Simulation summary

r2SCAN meta-GGA gives Rh2MnAl (space group Fm-3m) a magnetic moment of 0.00 μB/atom.
HSE06 hybrid DFT predicts that cubic BeLi2F4 (space group Fd-3m) has a volume of 8.3 Å³/atom. As measured, BeLi2F4 (R-3) has a volume of 10.82 Å³/atom (diffraction).
r2SCAN+rVV10 predicts that hexagonal GaI3O9 (space group P63) has a volume of 13.8 Å³/atom. As measured, GaI3O9 (P63) has a volume of 14.56 Å³/atom (290 K, diffraction).
GGA-PBE gives cubic PbSc3C (space group Pm-3m) a volume of 19.0 Å³/atom.
GGA-PBE predicts that orthorhombic Ta2Hf3Ni2O13 (space group Pmm2) has a largest atomic moment of 0.40 μB, a magnetisation of 0.00 T, a size of the spin polarisation at Fermi level of 3 % and a lead of parallel spins over the best other order of -1 meV per magnetic atom.
r2SCAN meta-GGA predicts that orthorhombic BeU4Si3 (space group Cmc21) has a magnetic moment of 0.00 μB/atom.
HSE06 hybrid DFT gives CsAgO (space group I4/mmm) a calculated least direct gap of 2.74 eV.
GGA-PBE gives rhombohedral PbSe (space group R-3c) a density of 7.45 g/cm³, an energy above competing phases of 100 meV/atom and a cohesive energy of 3.25 eV/atom. As measured, PbSe (Fm-3m) has a cohesive energy of 523 kJ/mol (heats of formation). As measured, PbSe (cubic, Fm-3m) has a density of 8.15 g/cm³.
HSE06 hybrid DFT predicts that rhombohedral ScYO3 (space group R3c) has a calculated least direct gap of 6.27 eV.
GGA-PBE gives Rb2NaGdF6 (space group Fm-3m) a formation energy of -3.27 eV/atom.
r2SCAN+U predicts that cubic CrF3 (space group I4132) has a density of 2.47 g/cm³ and an energy above competing phases of 103 meV/atom. In experiments on CrF3 (R-3c), the density is 3.8 g/cm³ (288 to 298 K).
r2SCAN+U fit to orders predicts that FeSbO4 (space group Cmmm) (transition: Néel) has a Curie-Weiss temperature by the fit to orders of -152 K.
r2SCAN+U+rVV10 gives K2MoCl6 (space group I4/mmm) a volume of 25.9 Å³/atom. Measurements on K2MoCl6 (Fm-3m) find a volume of 26.55 Å³/atom (diffraction).
r2SCAN meta-GGA predicts that monoclinic V2CrO7 (space group C2/m) (element: Li) has a mean voltage of filling it with Li of 2.75 V and a capacity on filling it with Li of 192 mAh/g.
r2SCAN meta-GGA gives tetragonal Ni2Si (space group I4/mcm) a formation energy of -0.37 eV/atom. Experimentally, Ni2Si (Pnma) has a formation enthalpy of -141 kJ/mol (thermochemical value of Oelsen and Samson-Himmelstjerna).
r2SCAN+U gives monoclinic Fe2Tl3Na5O10 (space group C2/m) a volume of 12.4 Å³/atom.